GGA-PBE predicts that an isolated sheet of SSeW (under an in-plane biaxial strain of +1.6%) has a m_h* (harmonic average over directions) of 2.249 mₑ, an energy difference ΔE with respect to the unstrained lattice of 6.833 meV/atom and an average in-plane stress (tensile positive) of 2.386 N/m.
SCAN predicts that GeSeSnTe [P6̄m2] (remark: doubtful: it includes the strain energy of another functional's geometry) has an E_form of -0.10 eV/atom.
r²SCAN predicts that BiLaO₈V₂ [I4̄m2] has a maximum spin magnetic moment on a single atom of 0.000 μ_B.
PET-OMAD-S (machine-learned potential) predicts that RuCoIr2Si8 [P2/m] (+1.5% uniaxial strain along [010]) has a V/N of 14.5 Å^3/atom.
GGA-PBEsol predicts that Sb₂Ta [C2/m] has a V/N of 22.1 Å^3/atom.
LDA gives B₂FeNi [Pmn2₁] (-2% (001) biaxial strain) (remark: doubtful) a D(E) averaged from about 0.2 eV below to about 0.2 eV above E_F of 0.245 states/eV per atom.
GGA-PBEsol predicts that CdMgO₆Sn₂ [R3] has a unit-cell parameter a of 5.398 Å, a unit-cell parameter c of 14.43 Å, a calculated density of 6.434 g/cc and a mean distance to the closest neighbouring atom of 2.071 Å.
MACE-MPA-0+D3(BJ) (machine-learned potential) predicts that C₅Si₄Sn [P3m1] (+0.5% (112̄0) biaxial strain) has a lowest zone-centre optic mode frequency (negative when imaginary) of 93.57 cm-1.
SevenNet-0 (machine-learned potential) predicts that an isolated sheet of HfS₃SeZr has an E_form of -1.49 eV/atom.
GGA-PBEsol predicts that calcite-type CNiO₃ (uniaxial strain ∥ [112̄0]: +1%) (remark: doubtful) has an electron effective mass of 7.57 mₑ.
PBE+U gives KLa₂O₆V [C2/m] a magnetic moment per atom of 0.00 μB per atom.
LDA gives CuGaSeTe [I2₁2₁2₁] (+2% (001) biaxial strain) a unit-cell parameter a of 5.831 Å, a lattice parameter b of 5.841 Å, a unit-cell parameter c of 11.12 Å, a calculated density of 5.962 g/cc, a mean distance to the closest neighbouring atom of 2.441 Å and a minimum first-shell coordination distance d_min of Se of 2.395 Å.
GGA-PBEsol predicts that IrNi₇Si₈ [Cm] (+3% (001) biaxial strain) has a D(E) averaged from about 0.4 eV below to about 0.4 eV above E_F of 0.273 states/eV per atom, an energy difference ΔE with respect to the unstrained lattice of 19.52 meV/atom and a mean in-plane stress (negative in compression) of 7.995 GPa.
EAM (force field) predicts that hcp Ag [P6₃/mmc] (-2% (0001) biaxial strain) (remark: without LO-TO splitting) has a highest Γ-point phonon frequency of 167 cm-1.
GGA-PBEsol predicts that Ge3Si3N8 [P-6] (-1% biaxial strain in the (0001) plane) has a V/N of 11.2 Å^3/atom.
In the lab, CaClF (P4/nmm) shows a volume of 17.23 Å³/atom (diffraction). LDA predicts that CaClF [F4̄3m] has a V/N of 18.3 Å^3/atom.